According to PET-OMAD-S (machine-learned potential), LaScPd2InGa (space group P2/c) (2 + 2 superlattice) has a V/N of 20.6 Å3/atom. According to PET-OMat-S (machine-learned potential), Mn4FeCoNi2 (space group Pmmm) (1 + 1 superlattice) has a V/N of 10.6 Å3/atom. At the r2SCAN+rVV10 level, Ni2Sn2Al (space group P-3m1) shows a V/N of 16.4 Å3/atom. According to DFT (PBEsol), LaCoGa2Bi (space group P4/mmm) has a V/N of 21.9 Å3/atom. In experiments on Au (Fm-3m), the volume is 16.96 Å³/atom (diffraction). According to EAM (force field), bcc Au has a V/N of 17.3 Å3/atom. At the DFT (PBEsol) level, Au3PdIn (space group P3m1) shows a V/N of 19.2 Å3/atom. At the SevenNet-0 (machine-learned potential) level, NbVFe (space group P4/mmm) (1 + 1 superlattice) shows a V/N of 13.9 Å3/atom. According to r2SCAN meta-GGA, ordered Ba1.5Sr1.5SnO (space group R-3m) (2 + 2 superlattice) has a V/N of 30.0 Å3/atom. According to DFT (PBEsol), ordered Zr0.5Ti0.5MoMgC (space group P3m1) (1 + 1 superlattice) has a V/N of 15.3 Å3/atom. According to MACE-MPA-0 (machine-learned potential), CuGeAsS (space group R3m) has a V/N of 20.7 Å3/atom. At the HSE06 hybrid DFT level, ordered Mg0.5Cd0.5At2 (space group P2221) (2 + 2 superlattice) shows a V/N of 48.6 Å3/atom. At the DFT (PBEsol) level, NiSiGe (space group P4/nmm) (1 + 1 superlattice) shows a V/N of 14.1 Å3/atom.